formula, space group, case, method, remark, result, experiment
CB4Cl6O, "R3m, No. 160", +4.5% shear deformation between [0001] and [11-20], r2SCAN+D3(BJ), doubtful: the result may have an error that comes from the set-up or the analysis, mean electron effective mass 2.88 electron masses, -
Ca2MoO5, C2, "-2.25% biaxial strain in the (001) plane, other dimensions held", SevenNet-0 (machine-learned potential), -, "energy relative to the unstrained cell 7.478 meV/atom; mean in-plane stress, positive in tension -3.550 GPa", -
BaNi4O8, R-3m, -, PBEsol+SOC, -, computed band gap 0.00 eV, -
CaBi2SiO6, R3, -, LMBJ, -, computed smallest direct gap 3.943 eV, -
β-TeO3, -, +6.75% shear deformation between [1-100] and [11-20], HSE06, -, computed band gap 2.88 eV, "unstrained TeO3 (VF3-type rhombohedral (phase I, beta-TeO3), R-3c): band gap = 3.25 eV (powder)"
NaCuCoTeSe, P3m1, -, PET-OMat-S (machine-learned potential), -, shear modulus (Hill average) 13.99 GPa; Young's modulus (Hill average) 37.11 GPa; elastic constant C11 58.36 GPa; elastic constant C12 26.21 GPa; elastic constant C13 24.72 GPa; elastic constant C33 52.44 GPa, -
lanthanum manganese antimonide LaMnSb2, "P4/nmm, No. 129", -, PBEsol+SOC, -, "density of states within about 0.2 eV of the Fermi level 0.871 states/eV per atom; largest spin moment on one atom 3.592 μB; largest orbital moment on one atom, in size 0.052 μB", -
Fe3Si, Fm-3m, spins alternating (110) planes, r²SCAN, -, density of states within about 0.4 eV of the Fermi level 0.740 states/eV per atom; largest spin moment on one atom 2.787 μB, "Fe3Si (Cu2MnAl type, Fm-3m): ordered moment = 2.15 μB (for Fe, Fe II site)"
iron silicide FeSi, "Pm-3m, No. 221", -, LDA, -, volume 10.0 Å³ per atom, -
In5Ga3Te4Se4, P3m1, at 4 GPa, HSE06+D3, -, change in volume -11.64 %, -
yttrium gallium oxide Y3GaO6, "Cmc2_1, No. 36", "+2.4% strain along [100], no Poisson relaxation", PET-MAD-S 1.6+D3(BJ) (machine-learned potential), -, "energy relative to the unstrained cell 5.930 meV/atom; uniaxial stress, positive in tension 5.920 GPa", -
Ag3PTe4, "P-43m, No. 215", -, MACE-MPA-0 (machine-learned potential), -, longitudinal speed of sound in a polycrystal 2.815 km/s; transverse speed of sound in a polycrystal 1.266 km/s; elastic Debye temperature 134.7 K, -
magnesium mercury telluride Mg2Hg3Te5, "I-4m2, No. 119", "(001) biaxial strain, ε∥ = +1.6%, ε⊥ = 0", r²SCAN, -, computed band gap 0.58 eV, -
calcium titanium oxide CaTi2O4, "Cmcm, No. 63", "(001) biaxial strain, ε = -0.5%", PET-MAD-S 1.6 (machine-learned potential), -, volume 10.6 Å³ per atom, unstrained CaTi2O4 (Cmcm): volume = 10.87 Å³/atom (diffraction)
Mn4AuAl5 intermetallic, "P4/mmm, No. 123", -, LDA, doubtful: it includes the strain energy of another functional's geometry, formation energy -0.20 eV per atom, -
Pt2Si, I4/mmm, -, MACE-MPA-0 (machine-learned potential), doubtful, longitudinal speed of sound in a polycrystal 4.157 km/s; transverse speed of sound in a polycrystal 1.807 km/s; elastic Debye temperature 243.1 K, -
Ruddlesden-Popper TiSr2O4, -, "+4.5% strain along [110], no Poisson relaxation", PBEsol, -, computed smallest direct gap 2.033 eV, -
lead tantalum oxide Pb2TaO4, "I4/mmm, No. 139", -, LDA, -, density of states within about 0.2 eV of the Fermi level 0.386 states/eV per atom, -
CdHg5Te6, P3m1, -, Stillinger-Weber (force field), -, volume 33.7 Å³ per atom, -
Rb2KAu3Bi2 intermetallic, "R-3m, No. 166", -, WC, doubtful: it includes the strain energy of another functional's geometry, formation energy -0.31 eV per atom, -
BaPdGa6 intermetallic, "P4/mmm, No. 123", "(001) biaxial strain, ε = -1%", TM, -, computed band gap 0.00 eV, -
Mn2B, I4/mcm, +1.5% uniaxial strain along [100], r²SCAN, -, volume 8.6 Å³ per atom, unstrained Mn2B (I4/mcm): volume = 9.29 Å³/atom (diffraction)
Be2Zn2STe3, Pmm2, at 1 GPa, r²SCAN, -, onset of strong absorption (10 per μm) 3.317 eV; reflectance at 589 nm 23.74 %; refractive index at 589 nm 2.900; extinction coefficient at 589 nm 0.009; refractive index at 193 nm 2.100; extinction coefficient at 193 nm 2.640, -
Al6In2As7Sb, "P3m1, No. 156", -, GFN1-xTB (tight binding), without LO-TO splitting, highest zone-center phonon frequency 369 cm⁻¹, -
Nb4Al, Fmmm, -0.75% uniaxial strain along [001], r²SCAN, -, "density of states within about 0.2 eV of the Fermi level 0.922 states/eV per atom; energy relative to the unstrained cell 0.706 meV/atom; uniaxial stress, positive in tension -1.298 GPa", -
C8H8Br4, "P2_1/c, No. 14", -, r2SCAN+D3(BJ), doubtful, mean electron effective mass 2.38 electron masses, -
YLi2AsO4, "P2/m, No. 10", -, LDA, doubtful: it includes the strain energy of another functional's geometry, formation energy -2.32 eV per atom, -
AlGa2InP2N2, "P2, No. 3", -1% uniaxial strain parallel to [010], PBEsol, -, volume 16.2 Å³ per atom, -
CdHgSTe, "R3m, No. 160", "(0001) biaxial strain, ε = +1%", rev-vdW-DF2, -, volume 31.7 Å³ per atom, -
tantalum iridium phosphide TaIrP, "Pnma, No. 62", -, HSE06, -, computed band gap 0.00 eV, -
C6H16O14, "P-1, No. 2", pressurized to 2 GPa, rVV10, -, volume 7.0 Å³ per atom, "C6H16O14 (P-1) at ambient pressure: volume = 7.50 Å³/atom (295 K, diffraction)"
nickel indium telluride Ni3In2Te2, "C2/m, No. 12", -, PBEsol, -, volume 18.8 Å³ per atom, -